formula  space group  system  theory  remark  mean atomic volume [Å3/atom]  experiment
W3Ta3PtAg  Pmmm  -  DFT-r2SCAN  -  16.6  -
Ga<sub>3</sub>PSb<sub>2</sub>  No. 44  -  SevenNet-l3i5 (machine-learned potential)  -  26.3  -
wurtzite ZnO  P63mc  -2% uniaxial strain along [0001]  PET-OMAD-S (machine-learned potential)  -  11.7  unstrained ZnO (P63mc): volume = 11.90 Å³/atom (293 K, diffraction)
PdFe  No. 221  -  MACE-MPA-0 (machine-learned potential)  not the ground state  14.4  -